First-principles data

We ran PET-OMat-S (machine-learned potential) on Sn5SSe3Te [R3m] and found that its C44 is 14.82 GPa, its Voigt-Reuss-Hill Poisson ratio ν_VRH is 0.320, its longitudinal wave velocity of the polycrystalline aggregate is 2.869 km/s, its transverse sound velocity v_t of the polycrystalline aggregate is 1.476 km/s and its Debye temperature (elastic) is 161.4 K.
In the lab, unstrained Sc2O3 (Ia-3) shows a band gap of 5.9 eV (single crystal). When Sc2O3 [R-3] (on the lattice of In2O3) is calculated with HSE06, the calculated direct band gap is 5.632 eV.
When MgZnAl [F-43m] is calculated with AM05, the calculated band-gap energy is 0.00 eV.
When Ba2Y2LiAg3 [I4mm, No. 107] is calculated with HSE06, the lowest Γ-point phonon frequency excluding acoustic modes (imaginary reported as negative) is 46.31 cm^-1.
We ran HSE06 on CrW3Sb8 [P422, No. 89] (remark: not the ground state) and found that its electronic DOS in a window of about ±0.4 eV centered on the Fermi energy is 0.354 states/eV per atom, its spin polarization P close to the Fermi level is 7.30 % and its maximum site-projected spin moment is 4.113 μB.
We ran r²SCAN on InGaAl2P2Sb2 [Pm, No. 6] and found that its ΔE_f is -0.37 eV atom⁻¹.
We ran GGA-PBEsol on CaSi3Ge [Fmm2, No. 42] (remark: without LO-TO splitting) and found that its highest-frequency Γ mode without LO–TO splitting is 332 cm^-1.
In the lab, SrAgP (P63/mmc) shows a volume of 23.09 Å³/atom (diffraction). We ran PBEsol+D3(BJ) on SrAgP [P63/mmc, No. 194] and found that its average volume per atom is 21.4 A^3/atom.